| crystal | space group | case | experimental value | theory | result |
|---|---|---|---|---|---|
| Zn5S2Se3 | Imm2 | - | ZnS0.4Se0.6 (alloy, F-43m): band gap 2.83 eV (film, optical transmittance) | HSE06 | computed smallest direct gap 2.673 eV |
| rhombohedral Ca1 In2 O6 Sn1 | R3 | +1.5% biaxial strain in (10-10), no Poisson relaxation | - | r2SCAN | computed smallest direct gap 2.302 eV |
| trigonal Br6 Cs1 Li1 Rb1 Rh1 | P3m1 | +3% biaxial strain parallel to (11-20) | - | B3PW91 | computed smallest direct gap 3.381 eV |
| CaSnO3 | Cmcm | +2% uniaxial strain along [100] | - | HSE06 | computed smallest direct gap 4.104 eV |
| SiC | Imm2 | - | SiC (3C, F-43m): smallest direct gap 6.0 eV (298 K) | r2SCAN | computed smallest direct gap 1.933 eV |
| rhombohedral Ba2 O1 S1 | R-3m | - | - | DD-RSH-CAM | computed smallest direct gap 3.910 eV |
| Al3B2As5 | R3m | - | - | LDA | computed smallest direct gap 0.522 eV |
| rhombohedral O8 P1 Sr3 V1 | R3m | - | - | r2SCAN+D3(BJ)-ATM | computed smallest direct gap 4.322 eV |
| CdZn3S3Te | P3m1 | -1.5% uniaxial strain along [1-100] | - | DD-r2SCANH | computed smallest direct gap 1.458 eV |
| hexagonal Cs1 La2 O4 Rb1 | P-6m2 | - | - | r2SCAN | computed smallest direct gap 3.588 eV |
| tetragonal Cs1 H2 K1 Pd1 | I4mm | - | - | HISS | computed smallest direct gap 2.276 eV |
| monoclinic Cu1 Se2 Y1 | C2/m | at the lattice parameters of ScCuSe2 | - | r2SCAN | computed smallest direct gap 1.140 eV |
| orthorhombic Hg2 In1 Rb1 Se4 | I222 | at the lattice parameters of CsHg2InSe4 | - | r2SCAN | computed smallest direct gap 1.941 eV |
| trigonal Cu1 H6 Ir1 K2 | P-3m1 | +1% biaxial strain parallel to (0001) | - | GW (G0W0 from r2SCAN) | computed smallest direct gap 3.298 eV |
| BaLaCuSe3 | Cmcm | on the lattice of BaYCuSe3 | - | r2SCAN+D3(BJ) | computed smallest direct gap 1.624 eV |
| O1 Zn1 | - | under +4.5% shear between [1-100] and [11-20] | unstrained O1 Zn1 (P63mc): band gap 3.4 eV (298 K) | DD-r2SCANH | computed smallest direct gap 3.217 eV |
| hexagonal Ge1 O1 | P63mc | - | - | vdW-DF2 | computed smallest direct gap 2.254 eV |
| tetragonal Cl2 Hg1 Tl2 | I4/mmm | - | - | HSE06 | computed smallest direct gap 3.258 eV |
| hexagonal ordered Si0.5Ge0.5 | P-6m2 | under +3.6% shear between [0001] and [11-20] | - | HSE06 | computed smallest direct gap 1.194 eV; energy relative to the unstrained cell 4.605 meV/atom; shear stress 1.915 GPa |
| rhombohedral Mg1 S3 Zn2 | R3m | - | - | r2SCAN50 | computed smallest direct gap 6.423 eV |
| rhombohedral Be1 Pb4 S1 Se4 | R3m | - | - | MN15 | computed smallest direct gap 2.932 eV |
| CdHg2ZnTe4 | R3m | - | - | HSE06 | computed smallest direct gap 0.576 eV; hole mass (harmonic mean over directions) 0.118 m_e |
| tetragonal Bi2 Cd1 K2 Mg1 | P-4m2 | - | - | r2SCANh | computed smallest direct gap 0.735 eV |
| cubic ordered Sc0.75Al0.25N | Pm-3m | uniaxially strained by -0.75% along [001] | - | vdW-DF-C09 | computed smallest direct gap 0.293 eV |
| rhombohedral Au1 Br1 O2 Sr2 | R-3m | at the lattice parameters of Sr2AgO2Br | - | M08-HX | computed smallest direct gap 6.399 eV |
| tetragonal Ag2 Cu1 Sb1 Se4 | I-4 | at the lattice parameters of Ag2CuPSe4 | - | HSE06 | computed smallest direct gap 0.525 eV |
| tetragonal Mg2 N2 Zn1 | I4/mmm | - | - | HSE06 | computed smallest direct gap 1.404 eV |
| tetragonal Be1 Li1 O4 V1 | I-4 | +2.25% biaxial strain parallel to (100) | - | DD-RSH-CAM | computed smallest direct gap 7.508 eV |
| monoclinic Al1 Cu1 Se2 | Pm | at p = 0.5 GPa | Al1 Cu1 Se2 (chalcopyrite, I-42d) at ambient pressure: band gap 2.7 eV (direct) | r2SCAN0 | computed smallest direct gap 2.886 eV |
| Mg5CdZn2O8 | P4/mmm | at 10 GPa | - | evGW@r2SCAN | computed smallest direct gap 5.959 eV |
| Mg2BeZnSe4 | I-42m | - | - | HSE06 | computed smallest direct gap 3.287 eV |
| tetragonal Hg1 K1 Li1 S2 | I-4m2 | - | - | HSE06 | computed smallest direct gap 2.014 eV |